Computed values

- Na<sub>2</sub>Ti<sub>2</sub>Sb<sub>2</sub>O [I4/mmm, no. 139]: AM05 μ<sub>spin</sub>(Ti) 0.00 μB
- KB3O5 [P21/c]: DFT (LDA) mean atomic volume 11.5 Å³/atom
- PbHfO<sub>3</sub> [Pbam, no. 55]: hybrid DFT (HSE06) (remark: of the electrons alone, at long wavelengths) index of refraction (n) 2.27, birefringence 0.0370
- cubic KCoF<sub>3</sub>: r2SCAN0 computed VBM–CBM gap 6.70 eV
- YAl2 [Fd-3m]: MS2 isotropic modulus of rigidity 65.4 GPa, isotropic modulus of elasticity E 156 GPa, orientation-averaged Poisson's ratio 0.194, c<sub>11</sub> 187 GPa, c<sub>12</sub> 34.2 GPa, c<sub>13</sub> 34.2 GPa; vs experiment: C11 171 GPa
- cotunnite-type PbBr2 [Pnma]: DFT (PBEsol) lattice parameter along the a axis 7.955 Å, b-axis lattice constant 4.679 Å, unit-cell parameter c 9.612 Å; vs experiment: a = 8.068, b = 4.767, c = 9.466 Å (diffraction, on the paper's own axes)
- C15 ZrV<sub>2</sub>: BLYP μ<sub>spin</sub>(V) 0.00 μB
- monoclinic ZnAs<sub>2</sub>: PBE+D3 lattice parameter along the a axis 9.268 Å, b-axis lattice constant 7.657 Å, unit-cell parameter c 8.004 Å, crystallographic angle β 102.48 °; vs experiment: a = 9.287, b = 7.691, c = 8.01 Å (X-ray diffraction, on the paper's own axes)
- Ti5Si3 [P63/mcm]: BLYP mean atomic volume 16.1 Å³/atom; vs experiment: volume 15.57 Å³/atom (diffraction)
- Li<sub>2</sub>In<sub>2</sub>SiS<sub>6</sub> [Cc, no. 9], geometry: r2SCAN: CAM-B3LYP computed direct gap E<sub>g</sub>^dir 6.03 eV; vs experiment: band gap 3.61 eV (powder)
- chalcopyrite CuGaTe<sub>2</sub> [I-42d, no. 122], cell and ions relaxed in r2SCAN+rVV10: PBE0 computed direct gap E<sub>g</sub>^dir 1.99 eV; vs experiment: band gap 1.23 eV (chalcopyrite)
- Mo<sub>5</sub>Ge<sub>3</sub> [P6<sub>3</sub>/mcm, no. 193]: optB88-vdW lattice parameter along the a axis 7.456 Å, unit-cell parameter c 5.149 Å
- Li<sub>2</sub>EuGeS<sub>4</sub> [I-42m, no. 121]: DFT (PBE) total magnetic moment per atom 0.87 μB per atom
- ZnCr<sub>2</sub>O<sub>4</sub> [Fd-3m, no. 227]: PBE0 (remark: without LO-TO splitting) highest Γ-point phonon frequency 701 cm⁻¹; vs experiment: highest zone-centre phonon 684 cm⁻¹ (cubic normal spinel, powder, 300 K, Raman)
- Pt<sub>2</sub>B [P6<sub>3</sub>/mmc, no. 194]: vdW-DF2 formation energy per atom -0.08 eV atom⁻¹
- monoclinic Al<sub>2</sub>Mo<sub>3</sub>O<sub>12</sub>: RPBE high-frequency relative permittivity 3.07
- wurtzite ZnS [P6<sub>3</sub>mc, no. 186]: B3LYP c<sub>33</sub> 136 GPa, c<sub>44</sub> 29.6 GPa, c<sub>66</sub> 34.0 GPa; vs experiment: C33 138 GPa (single crystal, ultrasonic), C44 28.6 GPa, C66 32.4 GPa
- α-BiB3O6 [C2]: DFT (r2SCAN) K<sub>0</sub> 52 GPa; vs experiment: bulk modulus 38 GPa (high-pressure powder XRD)
- powellite (CaMoO<sub>4</sub>): hybrid DFT (HSE06) formation energy per atom -2.55 eV atom⁻¹; vs experiment: formation enthalpy -1544.6 kJ/mol (298 K)
- K<sub>2</sub>CrO<sub>4</sub> [Pnma, no. 62]: hybrid DFT (HSE06) computed direct gap E<sub>g</sub>^dir 4.67 eV
- BeAlSiO<sub>4</sub>(OH) [P2<sub>1</sub>/c, no. 14]: revPBE K<sub>0</sub> 137 GPa; vs experiment: bulk modulus 159 GPa (euclase, single crystal, isothermal, pressure derivative assumed 4, static compression)
- cubic SnTe: DFT (r2SCAN) mean atomic volume 32.4 Å³/atom; vs experiment: volume 31.45 Å³/atom (diffraction)
- zinc-blende BeSe: HSE06+D3 mean atomic volume 16.4 Å³/atom
- BiO(IO<sub>3</sub>) [Pca2<sub>1</sub>, no. 29], cell and ions relaxed in r2SCAN+rVV10: HSE06 with spin-orbit coupling computed VBM–CBM gap 3.30 eV; vs experiment: band gap 3.0 eV (powder, UV-vis diffuse reflectance)